crystal  symmetry  method  remark  result  lab value
K$_5$Sr$_2$Bi$_3$  I4/mmm  DFT-PBEsol  -  G$_{Hill}$ 9.42 GPa; Young's modulus E in the Hill approximation 23.45 GPa; elastic stiffness coefficient c$_{11}$ 28.92 GPa; elastic stiffness coefficient c$_{12}$ 10.89 GPa; elastic stiffness coefficient c$_{13}$ 9.22 GPa; elastic stiffness coefficient c$_{33}$ 22.73 GPa  -
γ-AgI  -  RPBE  -  G$_{Hill}$ 4.62 GPa; Young's modulus E in the Hill approximation 12.86 GPa; elastic stiffness coefficient c$_{11}$ 23.03 GPa; elastic stiffness coefficient c$_{12}$ 18.11 GPa; elastic stiffness coefficient c$_{44}$ 7.04 GPa  AgI (β, P63mc): shear modulus 4.4 GPa, Young's modulus 12 GPa
Fe$_2$CoNi  Pmmm  EAM (force field)  -  G$_{Hill}$ 46.39 GPa; Young's modulus E in the Hill approximation 125.4 GPa  -
Co4SiGe3  R3  DFT-PBE  doubtful  G$_{Hill}$ 83.77 GPa; Young's modulus E in the Hill approximation 215.4 GPa; Poisson's ratio (Hill) 0.286; isotropic aggregate V$_P$ 5.801 km/s; polycrystalline transverse sound velocity 3.178 km/s; Debye temperature Θ$_D$ from the average sound velocity 460.1 K  -
ordered Mg$_{0.4}$Zn$_{0.6}$O  R3m  DFT-PBE  -  G$_{Hill}$ 43.30 GPa; Young's modulus E in the Hill approximation 116.2 GPa; elastic stiffness coefficient c$_{11}$ 201.1 GPa; elastic stiffness coefficient c$_{12}$ 92.79 GPa  -
wurtzite InN  -  DFT-r2SCAN  -  G$_{Hill}$ 56.56 GPa; Young's modulus E in the Hill approximation 149.5 GPa; elastic stiffness coefficient c$_{11}$ 223.0 GPa; elastic stiffness coefficient c$_{12}$ 109.6 GPa; elastic stiffness coefficient c$_{13}$ 90.79 GPa; elastic stiffness coefficient c$_{33}$ 228.0 GPa  C12 104 GPa (wurtzite, 300 K); InN (P63mc): C11 225 GPa (film, grazing-incidence inelastic x-ray scattering), C13 108 GPa (film, grazing-incidence inelastic x-ray scattering), C33 265 GPa (film, grazing-incidence inelastic x-ray scattering)
ordered Mg$_{0.5}$Zn$_{0.5}$O  Cmmm  MACE-MPA-0 (machine-learned potential)  -  G$_{Hill}$ 29.02 GPa; Young's modulus E in the Hill approximation 79.67 GPa  -
Hg2Zn8SeS5Te4  R3m  PET-OMAD-S (machine-learned potential)  -  G$_{Hill}$ 22.00 GPa; Young's modulus E in the Hill approximation 58.43 GPa; elastic stiffness coefficient c$_{11}$ 85.04 GPa; elastic stiffness coefficient c$_{12}$ 38.43 GPa; elastic stiffness coefficient c$_{13}$ 37.99 GPa; elastic stiffness coefficient c$_{33}$ 113.8 GPa  -
ordered Hf$_{0.75}$Zr$_{0.25}$Mn$_2$  P3m1  SevenNet-0 (machine-learned potential)  -  G$_{Hill}$ 26.20 GPa; Young's modulus E in the Hill approximation 74.83 GPa; highest zone-center phonon frequency of the computed cell 231.4 1/cm; mixing energy relative to ZrMn$_2$ and HfMn$_2$ in the P63/mmc structure -0.648 meV/atom; Poisson's ratio (Hill) 0.428; isotropic aggregate V$_P$ 4.476 km/s  -
SiGeS$_2$Se$_2$  P2$_1$/m  PBE+D3(BJ)  -  G$_{Hill}$ 24.71 GPa; Young's modulus E in the Hill approximation 61.72 GPa; highest zone-center phonon frequency of the computed cell 451.2 1/cm; Poisson's ratio (Hill) 0.249  -
SnGe$_2$SeTe$_2$  P3m1  PET-MAD-S 1.6 (machine-learned potential)  -  G$_{Hill}$ 20.39 GPa; Young's modulus E in the Hill approximation 49.25 GPa; Poisson's ratio (Hill) 0.207; isotropic aggregate V$_P$ 3.073 km/s; polycrystalline transverse sound velocity 1.867 km/s; Debye temperature Θ$_D$ from the average sound velocity 201.5 K  -
Cd2ZnTe3  Pm  Stillinger-Weber (force field)  -  G$_{Hill}$ 20.38 GPa; Young's modulus E in the Hill approximation 53.31 GPa; highest zone-center phonon frequency of the computed cell 260.2 1/cm; Poisson's ratio (Hill) 0.308; isotropic aggregate V$_P$ 3.551 km/s; polycrystalline transverse sound velocity 1.871 km/s  -
Mg$_3$AsSb  Pmm2  DFT-PBE  -  G$_{Hill}$ 22.46 GPa; Young's modulus E in the Hill approximation 56.70 GPa  -
KNaSbNbO$_6$  F$\bar{4}$3m  DFT-PBE  -  G$_{Hill}$ 109.8 GPa; Young's modulus E in the Hill approximation 270.3 GPa; highest zone-center phonon frequency of the computed cell 849.8 1/cm; Poisson's ratio (Hill) 0.231; isotropic aggregate V$_P$ 8.031 km/s; polycrystalline transverse sound velocity 4.750 km/s  -
Mg$_8$ZnCdO$_{10}$  C2/m  MACE-MPA-0 (machine-learned potential)  -  G$_{Hill}$ 92.14 GPa; Young's modulus E in the Hill approximation 228.5 GPa; highest zone-center phonon frequency of the computed cell 576.7 1/cm; mixing energy relative to Mg$_4$ZnO$_5$ and Mg$_4$CdO$_5$ in the Immm structure 1.445 meV/atom; Poisson's ratio (Hill) 0.240; isotropic aggregate V$_P$ 7.860 km/s  -
MgCdZnO$_3$  P3m1  MACE-MPA-0+D3(BJ) (machine-learned potential)  -  G$_{Hill}$ 29.33 GPa; Young's modulus E in the Hill approximation 80.86 GPa; elastic stiffness coefficient c$_{11}$ 158.5 GPa; elastic stiffness coefficient c$_{12}$ 80.51 GPa; elastic stiffness coefficient c$_{13}$ 80.09 GPa; elastic stiffness coefficient c$_{33}$ 206.6 GPa  -
Y$_4$InCu$_3$  Im$\bar{3}$m  SevenNet-l3i5 (machine-learned potential)  -  G$_{Hill}$ 24.75 GPa; Young's modulus E in the Hill approximation 66.17 GPa; highest zone-center phonon frequency of the computed cell 188.9 1/cm; mixing energy relative to YCu and YIn in the Pm$\bar{3}$m structure 38.36 meV/atom; Poisson's ratio (Hill) 0.337; isotropic aggregate V$_P$ 4.097 km/s  -
RuIr$_3$  Pm$\bar{3}$m  DFT-PBE  doubtful  G$_{Hill}$ 232.2 GPa; Poisson's ratio (Hill) 0.224; isotropic aggregate V$_P$ 5.761 km/s; polycrystalline transverse sound velocity 3.437 km/s; Debye temperature Θ$_D$ from the average sound velocity 466.4 K  -
GdYN$_2$  P4/mmm  MACE-MPA-0 (machine-learned potential)  -  G$_{Hill}$ 113.5 GPa; Young's modulus E in the Hill approximation 275.7 GPa; elastic stiffness coefficient c$_{11}$ 314.9 GPa; elastic stiffness coefficient c$_{12}$ 76.92 GPa; elastic stiffness coefficient c$_{13}$ 89.46 GPa; elastic stiffness coefficient c$_{33}$ 306.0 GPa  -
ordered Zn$_{0.25}$Cd$_{0.75}$S  P$\bar{4}$3m  Stillinger-Weber (force field)  -  G$_{Hill}$ 38.57 GPa; Young's modulus E in the Hill approximation 96.50 GPa; mixing energy relative to ZnS and CdS in the F$\bar{4}$3m structure 16.88 meV/atom; Poisson's ratio (Hill) 0.251; isotropic aggregate V$_P$ 4.979 km/s; polycrystalline transverse sound velocity 2.870 km/s  -
La$_6$Ag$_2$SiGeS$_{14}$  P3  PET-MAD-S 1.6+D3(BJ) (machine-learned potential)  -  G$_{Hill}$ 31.09 GPa; Young's modulus E in the Hill approximation 80.50 GPa; highest zone-center phonon frequency of the computed cell 537.7 1/cm; mixing energy relative to La$_3$AgSiS$_7$ and La$_3$AgGeS$_7$ in the P63 structure -0.020 meV/atom; Poisson's ratio (Hill) 0.295; isotropic aggregate V$_P$ 4.673 km/s  -
ordered Hf$_{0.5}$Zr$_{0.5}$N  Pmma  MACE-MPA-0 (machine-learned potential)  -  G$_{Hill}$ 148.4 GPa; Young's modulus E in the Hill approximation 371.7 GPa; Poisson's ratio (Hill) 0.253  -
In$_2$Ga$_4$As$_5$Sb  Cm  MACE-MPA-0 (machine-learned potential)  -  G$_{Hill}$ 25.34 GPa; Young's modulus E in the Hill approximation 65.49 GPa  -
Al$_2$In$_6$Sb$_7$As  Cm  PET-OMAD-S (machine-learned potential)  -  G$_{Hill}$ 21.10 GPa; Young's modulus E in the Hill approximation 54.66 GPa; highest zone-center phonon frequency of the computed cell 309.2 1/cm; mixing energy relative to In$_8$Sb$_7$As and Al$_8$Sb$_7$As in the Fmm2 structure 4.023 meV/atom; Poisson's ratio (Hill) 0.295; theoretical Vickers hardness (H$_v$, empirical model) 3.185 GPa  -